- VFeNi₂ [P4/mmm]: GGA-PBEsol (remark: doubtful) formation energy -0.21 eV per atom
- AgIn₂ [P6₃/mmc]: HSE formation energy -0.01 eV per atom
- BaAg₂SbAs [I4mm], (1+1) SL: r²SCAN volume 25.6 Å3/atom
- BaCa₂Zn₂Cd₂ [R-3m]: HSEsol density of states N(E) averaged over approximately E_F ± 0.4 eV 0.656 states/eV per atom
- cubic Laves phase HfCr₂: r²SCAN+rVV10 volume 14.5 Å3/atom
- zeta′-Au₅Sn: OFR2 density of states N(E) averaged over approximately E_F ± 0.4 eV 0.290 states/eV per atom
- Mg2Zn4S4TeSe [Cm]: HSE calculated band-gap energy 2.04 eV
- AlCo₂ [Fd-3m]: MS1 calculated band-gap energy 0.00 eV
- CePtSi [I4₁md]: r²SCAN+rVV10 calculated band-gap energy 0.00 eV [experimental value: band gap = 0 eV (a metal, no gap)]
- Zr₂Fe₇ [C2/m]: PBEsol+DMFT highest long-lived on-site d-electron moment in the paramagnetic (PM) phase 1.338 Bohr magnetons, largest unscreened (instantaneous) d-shell local moment 2.168 Bohr magnetons, quasiparticle mass renormalization 2.617
- FrCsPtH2 [I4mm], 3 + 3 superlattice: r²SCAN volume 27.1 Å3/atom
- FeCo2Ni2Pt [Cm], 2 + 2 superlattice: GGA-PBEsol (remark: doubtful) density of states N(E) averaged over approximately E_F ± 0.4 eV 1.053 states/eV per atom, near-E_F spin polarization -45.39 %
- ordered Sr₁.₅Ca₁.₅Zn [Pmma], (2+2) SL: r²SCAN density of states N(E) averaged over approximately E_F ± 0.4 eV 0.937 states/eV per atom
- Li₃AgH₄Se₄ [P2]: r²SCAN m_e* 0.38 m₀
- MgCd₂Ga [Cmcm]: GGA-PBEsol density of states N(E) averaged over approximately E_F ± 0.4 eV 0.325 states/eV per atom
- Fe₃Pd₄Ni [I4/mmm]: HSE (remark: doubtful: it includes the strain energy of another functional's geometry) formation energy -0.32 eV per atom
- YPtSiGe [Amm2], (1+1) SL: r²SCAN+rVV10 (remark: doubtful: it includes the strain energy of another functional's geometry) formation energy -0.97 eV per atom
- PtPdCo3 [Imm2]: HSE12 calculated band-gap energy 0.00 eV
- cadmium dibromide, two-dimensional structure, bilayer, 0° twist, Br atop Br: r²SCAN+D3(BJ) bilayer E_bind per unit area 0.117 J/m2
- TaVCo₂Ni₂Si₆ [Pm], (2+2) SL: r²SCAN formation energy -0.43 eV per atom
- CaPd₂SiP [I4mm]: GGA-PBEsol density of states N(E) averaged over approximately E_F ± 0.4 eV 0.444 states/eV per atom
- Cr3Si-type Nb₃Sb: HSE formation energy -0.44 eV per atom
- LaAu₂Sn₂ [P4/nmm]: GGA-PBEsol formation energy -0.68 eV per atom
- RbCuC2 [P42/mmc]: HSE lowest photon energy hν with α ≥ 10 μm⁻¹ 3.622 eV, spectral reflectance at 589 nm 8.456 %, refractive index at a wavelength of 589 nm 1.820, imaginary part of the refractive index at 589 nm 0.000, refractive index at a wavelength of 193 nm 1.360, imaginary part of the refractive index at 193 nm 0.482
- CdSiAsP [P-4], (2+2) SL: LMBJ m_e* 0.41 m₀
- NiAuCuIn [P4₂/mmc]: HSE (remark: doubtful: it includes the strain energy of another functional's geometry) formation energy -0.13 eV per atom
- LaAuInGa₂ [Imm2]: GGA-PBEsol density of states N(E) averaged over approximately E_F ± 0.4 eV 0.310 states/eV per atom
- YLuCr₂O₈ [Pmma], (2+2) SL: GGA-PBEsol calculated band-gap energy 0.00 eV
- Zr8Co2IrPt [P422], 1 + 1 superlattice: GGA-PBEsol volume 18.6 Å3/atom
- ZnCd₅Se₂Te₄ [P3m1]: SCAN+rVV10 harmonic mean of the directional hole effective masses 0.230 m₀
- Cu₂C₂N₂SeS [Pm], (1+1) SL: GGA-PBEsol harmonic mean of the directional hole effective masses 0.560 m₀, G_H 16.38 GPa, E_VRH 44.47 GPa, Poisson's ratio from the Hill-averaged bulk and shear moduli 0.358, v_L (polycrystal) 4.678 km/s, transverse wave speed c_T in a polycrystalline solid 2.201 km/s
- L12 TiIr₃: r²SCAN+rVV10 volume 14.2 Å3/atom [experimental value: volume = 14.36 Å³/atom (diffraction)]